{"compound": "PdCo5", "space_group": "No. 187", "method": "PET-OMat-S (machine-learned potential)", "E_f [eV/atom]": 0.05}
{"compound": "SnBi2Te4", "space_group": "No. 119", "method": "DFT (PBE)", "mass per unit volume [g/cm^3]": 6.903, "mean NN distance [Å]": 3.148, "length of lattice vector a [Å]": 6.327, "unit-cell parameter c [Å]": 12.58, "average nearest-neighbor distance at the 6-coordinate Sn site [Å]": 3.159, "lab value": "SnBi2Te4 (trigonal, R-3m): density = 7.49 g/cm³ (calculated from lattice parameters)"}
{"compound": "SnSiC2", "space_group": "No. 186", "method": "r2SCAN meta-GGA", "remark": "without LO-TO splitting", "top zone-centre optical mode [cm⁻¹]": 894}
{"compound": "zinc silicon nitride (ZnSiN2)", "space_group": "No. 160", "method": "DFT (PBE)", "CBM effective mass [m0]": 0.21}
{"compound": "Mg2SSe", "space_group": "P4/mmm", "method": "DFT (PBE)", "orientationally averaged effective hole mass (harmonic average) [m0]": 0.405}
{"compound": "TaMoSe4", "space_group": "Cm", "system": "+2% biaxial strain in the (100) plane, other dimensions held", "method": "optB88-vdW", "density of states within about 0.2 eV of the Fermi energy [states/eV per atom]": 0.528}
{"compound": "WMoSe4", "space_group": "No. 187", "system": "+3% biaxial strain in the (0001) plane", "method": "GFN1-xTB (tight binding)", "energy relative to the unstrained structure [meV per atom]": 18.43, "average in-plane stress (tensile positive) [GPa]": 4.832}
{"compound": "InGa2NAs2", "space_group": "P3m1", "method": "DFT (PBE)", "density of states within about 0.2 eV of the Fermi energy [states/eV per atom]": 0.141}
{"compound": "ZnAl2CGe", "space_group": "No. 156", "method": "rSCAN", "density of states within about 0.2 eV of the Fermi energy [states/eV per atom]": 0.388}
{"compound": "potassium tantalate (KTaO3)", "space_group": "No. 221", "method": "DFT (PBE)", "volume [Å^3/atom]": 13.0, "lab value": "volume = 12.69 Å³/atom (298 K, diffraction)"}
{"compound": "NaSbO3", "space_group": "Pm-3m", "method": "DFT-LDA", "E_f [eV/atom]": -1.74}
{"compound": "Rb4Fe3ZnF12", "space_group": "No. 166", "method": "PBE+U", "length of lattice vector a [Å]": 6.124, "unit-cell parameter c [Å]": 29.65}
{"compound": "Ga2AlSb3", "space_group": "No. 119", "method": "DFT (PBEsol)", "remark": "without LO-TO splitting", "top zone-centre optical mode [cm⁻¹]": 327}
{"compound": "BaYbPBr", "space_group": "No. 160", "method": "PET-OMat-S (machine-learned potential)", "remark": "doubtful: it relaxed to a cell whose proportions differ from the given one's by over 8%", "volume [Å^3/atom]": 29.4}
{"compound": "Sr2HfTiO6", "space_group": "I4/m", "system": "+1.5% biaxial strain in the (001) plane", "method": "MACE-MPA-0+D3(BJ) (machine-learned potential)", "volume [Å^3/atom]": 13.1}
{"compound": "zirconium disulfide (ZrS2)", "system": "two-dimensional (2D) nanosheet", "method": "GFN1-xTB (tight binding)", "remark": "without LO-TO splitting", "top zone-centre optical mode [cm⁻¹]": 283}